First-principles data

rev-vdW-DF2 run on wurtz-stannite AgCd2GaS4 finished: E_form = -0.59 eV per atom
r2SCAN0 run on O12Rb2Se4Zn3 (space group P21/c) finished: E_form = -1.34 eV per atom
SCAN run on Ge3La5 (space group P63/mcm) finished: E_form = -0.79 eV per atom
BLYP run on Heusler GeMnRh2 (space group Fm-3m) finished: E_form = -0.32 eV per atom
DFT-PBE run on ClO3Rb (space group R3m) finished: E_form = -0.73 eV per atom [experiment: formation enthalpy = -392.4 kJ/mol (298 K)]
vdW-DF-cx run on orthorhombic CaCl2 (space group Pnnm) finished: E_form = -2.59 eV per atom [experiment: formation enthalpy = -2.747 eV/atom (298 K, Kubaschewski thermochemical tables)]
r2SCAN0 run on AgCl6Cs2Sb double perovskite (space group Fm-3m) finished: E_form = -1.53 eV per atom
SCAN run on BaIn2O4 (space group P21/c) finished: E_form = -2.15 eV per atom
RPBE run on Ag5SbS4 (space group Cmc21) (remark: it relaxed far from the starting structure) finished: E_form = -0.10 eV per atom
r2SCAN0 run on wurtz-stannite Cu2S4SiZn finished: E_form = -0.80 eV per atom
optB86b-vdW run on karrooite (MgO5Ti2) finished: E_form = -3.19 eV per atom [experiment: formation enthalpy = -2508.1 kJ/mol, or -3.2493 eV/atom (298 K)]
vdW-DF2 run on As2K3S8Sm (space group C2/c) finished: E_form = -1.01 eV per atom
RPBE run on Heusler GeLiPd2 (space group Fm-3m) finished: E_form = -0.58 eV per atom
revTPSS run on B3NO10Pb3 (space group Pnma) finished: E_form = -1.57 eV per atom
r2SCAN+U run on thortveitite-type Mn2O7P2 finished: E_form = -2.46 eV per atom
HSE06+D3 run on wurtzite AlN finished: E_form = -1.59 eV per atom [experiment: formation enthalpy = -318 kJ/mol, or -1.65 eV/atom (hexagonal, 298.15 K)]
DFT-r2SCAN run on CuY (space group Pm-3m) finished: E_form = -0.22 eV per atom [experiment: formation enthalpy = -39 kJ/mol]
r2SCANh run on FeSi2 (space group Cmce) finished: E_form = -0.15 eV per atom [experiment: formation enthalpy = -81.6 kJ/mol (298 K)]
SCAN run on Hg2SO4 (space group P2/c) finished: E_form = -1.05 eV per atom [experiment: formation enthalpy = -743.09 kJ/mol (298 K)]
vdW-DF3-opt2 run on ErPdBi (space group F-43m) finished: E_form = -0.94 eV per atom
PBE0 run on AuLaSb2 (space group P4/nmm) finished: E_form = -0.91 eV per atom
B3LYP run on aragonite (CCaO3) finished: E_form = -2.41 eV per atom [experiment: formation enthalpy = -1207.1 kJ/mol (aragonite)]
optB88-vdW run on Al14Ca12O33 (space group I-4) finished: E_form = -3.33 eV per atom [experiment: Al14Ca12O33 (I-43d): formation enthalpy = -19430 kJ/mol (298 K)]
DFT-PBEsol run on K3Ta2AsSe11 (space group Cc) finished: E_form = -0.71 eV per atom
BEEF-vdW, with its ensemble's spread run on L12 CrPt3 (space group Pm-3m) finished: E_form = -0.24 eV per atom
BEEF-vdW run on alpha-GeSe finished: E_form = -0.25 eV per atom [experiment: formation enthalpy = -50.3 kJ/mol (298.15 K)]
HSE06+D3 run on Ge3NiY (space group Cmmm) finished: E_form = -0.74 eV per atom
optB88-vdW run on B2 IrZr finished: E_form = -0.86 eV per atom
DFT-HSE06 run on AlCl3 (space group C2/m) finished: E_form = -1.66 eV per atom [experiment: formation enthalpy = -704.3 kJ/mol, or -1.825 eV/atom (298.15 K, evaluated thermochemical table)]
LAK run on D-type Er2S3 finished: E_form = -2.35 eV per atom
r2SCAN0 run on orthorhombic NiSi (space group Pnma) finished: E_form = -0.45 eV per atom [experiment: formation enthalpy = -85.3 kJ/mol (298 K)]
LAK run on rock-salt RbBr (space group Fm-3m) finished: E_form = -1.99 eV per atom [experiment: formation enthalpy = -394.6 kJ/mol, or -2.045 eV/atom (cubic, 298 K)]